## 3R-NbS2 [R3m, No. 160], shear strain of +2.25% between the [11-20] and [1-100] directions
rVV10 results
density of states within about 0.2 eV of the Fermi energy: 0.984 states/eV per atom
average vF: 2.084 10⁵ m/s
energy difference ΔE with respect to the unstrained lattice: 1.673 meV atom⁻¹
shearing stress: 1.187 GPa

## RbCuZnSe2 [Cmme]
r²SCAN results
volume per atom: 26 Å³/atom

## Cd2GeSiAs4 [I-4, No. 82], at 3 gigapascals
GLLB-SC results
calculated Eg^dir: 0.892 eV

## Ca6SnO8 [Fm-3m, No. 225], at 3 gigapascals
GGA-PBEsol results
volume per atom: 14 Å³/atom

## CdZn2S2Te [Imm2, No. 44]
BEEF-vdW results
calculated Eg^dir: 0.594 eV

## MnZn12 [Im-3], on the lattice of MnAl12
GGA-PBEsol results
calculated energy band gap: 0.0 eV

## NaMgBi [R-3m, No. 166]
PET-MAD-S 1.6 (machine-learned potential) results
modulus of rigidity (Hill average): 17.18 GPa
modulus of elasticity (Hill average): 42.82 GPa
single-crystal elastic constant C11: 56.56 GPa
single-crystal elastic constant C12: 18.58 GPa
single-crystal elastic constant C13: 15.49 GPa
single-crystal elastic constant C33: 43.57 GPa

## Mg2HgI6 [C2/m, No. 12]
r²SCAN+rVV10 results
volume per atom: 35 Å³/atom

## CsCl-type RhAl
TM results
density of states within about 0.2 eV of the Fermi energy: 0.271 states/eV per atom
average vF: 5.594 10⁵ m/s
ħω_p (directional average): 4.799 eV
directionally averaged resistivity–mean free path product: 17.66 10⁻¹⁶ Ω m²

## Zr2InN [R3m, No. 160]
AM05 results
density of states within about 0.2 eV of the Fermi energy: 0.442 states/eV per atom
average vF: 3.859 10⁵ m/s

## NiPdZn2As2 [P-4m2, No. 115], uniaxial strain ∥ [100]: +1.5%
PET-OMat-S (machine-learned potential) results
remark: without LO-TO splitting
highest phonon wavenumber at q = 0 (without LO–TO splitting): 216 cm^-1

## Sr2ZnO3 [Immm, No. 71]
DFT-LDA results
mh* (harmonic average over directions): 1.491 mₑ

## InGaY2N4 [R3m, No. 160], uniaxial strain ∥ [11-20]: +3.6%
GGA-PBEsol results
remark: without LO-TO splitting
highest phonon wavenumber at q = 0 (without LO–TO splitting): 640 cm^-1

## CsCl2 [I4/mmm, No. 139]
r²SCAN results
remark: without LO-TO splitting
highest phonon wavenumber at q = 0 (without LO–TO splitting): 340 cm^-1

## In2Si2O7 [C2/m, No. 12]
r²SCAN results
volume per atom: 12 Å³/atom
observed: volume 11.89 Å³/atom (300 K, diffraction)

## IrNi2Cu [P4/mmm, No. 123]
DFT-LDA results
density of states within about 0.4 eV of the Fermi energy: 1.250 states/eV per atom

## Ga2BiSbO8 [Cmmm, No. 65]
optB86b-vdW results
remark: doubtful: the gap is so narrow that the bands may be crossed or inverted
calculated Eg^dir: 0.052 eV

## CoAuAg2 [R3m, No. 160], with the lattice vectors of PtAuAg2
GGA-PBEsol results
nearest-neighbor distance averaged over all atoms: 2.747 Å
mean distance between the cobalt site and the 12 closest atoms: 2.771 Å

## GaN [R3m, No. 160], at 7.5 gigapascals
HSE results
calculated energy band gap: 3.3 eV
observed: GaN (2H, P63mc) at ambient pressure: band gap 3.39 eV (direct)

## GaAl3PAs3 [Amm2, No. 38], (001) biaxial strain, ε = -3%
M05-2X results
calculated energy band gap: 3.7 eV

## MgScZn4 [Pmmm, No. 47]
r²SCAN results
Debye temperature from elastic constants: 377.2 K

## BaZnGaSi2 [I-4m2]
PET-MAD-S 1.6 (machine-learned potential) results
min. optical phonon freq. at Γ (imag. as negative): 105.2 cm^-1

## CsBH4 [F-43m, No. 216]
r²SCAN results
calculated Eg^dir: 6.102 eV

## CaNb2Pt2 [I4/mmm, No. 139]
MS-B86bl results
E_f: -0.4 eV per atom

## B19 TiPt
vdW-DF3-opt1 results
remark: without LO-TO splitting
highest phonon wavenumber at q = 0 (without LO–TO splitting): 255 cm^-1

## SrMgZn2Ga2 [P-3m1]
HSE results
E_f: -0.3 eV per atom

## Cs2MnI5Br [I4mm]
HSE results
volume per atom: 43 Å³/atom

## Hf2ScN [P63/mmc, No. 194], uniaxial strain ∥ [11-20]: -1.2%
r²SCAN+SOC results
density of states within about 0.2 eV of the Fermi energy: 0.783 states/eV per atom

## MgSbS2Br [C2/m, No. 12]
GGA-PBEsol results
E_f: -1.0 eV per atom

## SrMg2N2 [P-3m1, No. 164], +1.5% strain along [1-100], no Poisson relaxation
PET-OMat-S (machine-learned potential) results
energy difference ΔE with respect to the unstrained lattice: 1.934 meV atom⁻¹
uniaxial stress (+ tensile, − compressive): 2.768 GPa

## IrGaAl2 [Cmcm]
r²SCAN+rVV10 results
E_f: -0.5 eV per atom

## MgHg2ZnS4 [R3m, No. 160]
HSE results
volume per atom: 24 Å³/atom